Calculated properties

Q: What does r2SCAN, of the electrons alone, at long wavelengths give for Ba4H4ICl3 [No. 99]?
A: The optical anisotropy Δn is 0.025 and the refractive index n is 1.892.

Q: What does r2SCAN, without spin-orbit coupling give for LiZnN [F-43m]?
A: The me* is 0.16 m_e.

Q: What does DFT-r2SCAN give for CaPtRh2O6 [No. 12]?
A: The total magnetic moment per atom is 0.00 μB/atom.

Q: What does r2SCAN+rVV10 give for Y3CI3 [P21/m]?
A: The formation enthalpy is -1.23 eV/atom.

Q: What does DFT-r2SCAN give for K2PdP2 [No. 63]?
A: The V/N is 24.6 Å3/atom.
As measured, it has a volume of 26.05 Å³/atom (diffraction).

Task: estimate the r2SCAN+rVV10 result for Rb4K6Tl5Cl15 [No. 123].
Answer: mass per unit volume 4.31 g/cm^3, energy relative to competing phases 16 meV per atom and atomization energy per atom 3.26 eV/atom

Q: What does DFT-r2SCAN give for MoPt2-type VPt2 [No. 71]?
A: The total magnetic moment per atom is 0.00 μB/atom.

Q: What does DFT-r2SCAN give for delafossite CuRhO2 [No. 166]?
A: The calculated direct gap Eg^dir is 1.47 eV.

Task: estimate the DFT-r2SCAN result for LiLuCo2B8 [No. 38].
Answer: mass per unit volume 6.20 g/cm^3, atomization energy per atom 5.80 eV/atom and density of states at the Fermi energy 0.164 per eV per atom

Task: estimate the r2SCAN, for the best-conducting or the mean polarisation result for Ni5InP [No. 123] (wavelength: 633, thickness: 10).
Answer: energy ħω_pl of the lowest plasma resonance (highest-conductivity or mean polarisation) 15.15 eV

Q: What does r2SCAN+rVV10 give for Bi2Te2S [No. 160]?
A: The formation enthalpy is -0.29 eV/atom.

Task: estimate the DFT-r2SCAN result for Ta3C2S2 [No. 164].
Answer: formation enthalpy -0.91 eV/atom